When V3S2Se4 (P-3m1) (on the lattice of Sn3S2Se4) is calculated with rVV10, the net magnetic moment is 0.4 μB per atom.

When VSe2 (R-3m) (on the lattice of TaSe2) is calculated with rVV10+SOC, the net magnetic moment is 0.3 μB per atom.

We ran r2SCAN on CrF3 (R-3c) and found that its net magnetic moment is 0.8 μB per atom.

We ran N12 on MnS2 (R-3m) and found that its net magnetic moment is 1.0 μB per atom.

When Co2W5Mo (P-4m2) is calculated with HSE12s, the net magnetic moment is 0.7 μB per atom.

When Bi2CoO6 (P-31m) is calculated with PBEsol+SOC, the net magnetic moment is 0.3 μB per atom.

When CrIr5 (Cmmm) is calculated with r2SCAN+SOC, the net magnetic moment is 0.2 μB per atom.

When Sc2CoIn (P4/mmm) (-1% biaxial strain in the (100) plane) is calculated with HISS, the net magnetic moment is 0.3 μB per atom.

When CuPt3Mn2 (P4/mmm) is calculated with LDA, the net magnetic moment is 0.0 μB per atom.

We ran RS-DDH on SnMnLi2Se4 (I-4) (ε_biax = +3% in the (001) plane, all other strains zero) and found that its net magnetic moment is 0.0 μB per atom.

We ran WC on AlCoMn2 (F-43m) ([110], [001] shear strain component = +4.5%) (remark: doubtful: the run may have ended in a false, metastable or unconverged electronic or spin state) and found that its net magnetic moment is 1.8 μB per atom. Experimentally, unstrained AlCoMn2 (F-43m) has a saturation moment per atom of 0.4825 μB (polycrystal, spontaneous magnetisation from isotherms at 2 K up to 10 T).

We ran LDA (VWN) on TaCo3 (I4/mmm) and found that its net magnetic moment is 0.5 μB per atom.

We ran HSE03 on RhCo4 (I4/m) and found that its net magnetic moment is 1.8 μB per atom.

We ran LDA on Co5Mg (P-62m) (constrained to the MgRh5 lattice) (remark: doubtful: a control may not isolate what it is meant to, or may not be quite as described) and found that its net magnetic moment is 1.3 μB per atom.

We ran PBEsol on SnMnRb2S4 (I-42m) and found that its net magnetic moment is 0.0 μB per atom.

We ran r2SCAN on Sn2Mn2Ba (I4/mmm) ([100], [001] shear strain component = +2.25%) and found that its net magnetic moment is 0.0 μB per atom.